DFT results

When Ge3STe2 (P-3m1) is calculated with WC, the volume is 24 Å³/atom.

When RuCo3Si4 (R3, #146) (+1% biaxial strain in the (0001) plane) is calculated with GGA-PBE, the volume is 12 Å³/atom.

When BaSrSb4O12 (P2/m, #10) is calculated with MACE-MPA-0+D3(BJ) (machine-learned potential), the volume is 15 Å³/atom.

When BiTaO4 (Cmmm, #65) is calculated with GGA-PBE, the volume is 15 Å³/atom. Experimentally, BiTaO4 (Pnna) has a volume of 13.72 Å³/atom (diffraction).

We ran r²SCAN on BaPb3 (R-3m, #166) (-1.5% biaxial strain in the (0001) plane) and found that its volume is 34 Å³/atom.

We ran GGA-PBE on paraelectric LiTaO3 and found that its volume is 11 Å³/atom. In experiments on LiTaO3 (R3c), the volume is 10.57 Å³/atom (293 K, diffraction).

We ran r²SCAN on TaMoN2 (Imm2, #44) and found that its volume is 10 Å³/atom.

We ran GGA-PBE on Sc4In3N7 (C2/m) (-1% uniaxial strain along [010]) and found that its volume is 12 Å³/atom.

When Nb3Ta3PtAl (R3, #146) is calculated with PET-OMAD-S (machine-learned potential), the volume is 17 Å³/atom.

We ran GGA-PBEsol on Pb2ZrTiO6 (P4mm) and found that its volume is 14 Å³/atom.

We ran PET-OMat-S (machine-learned potential) on zinc-blende AlP (F-43m) (+1.6% biaxial strain in the (001) plane) and found that its volume is 21 Å³/atom.

When WS3 (Pm-3m, #221) is calculated with GGA-PBE, the volume is 26 Å³/atom.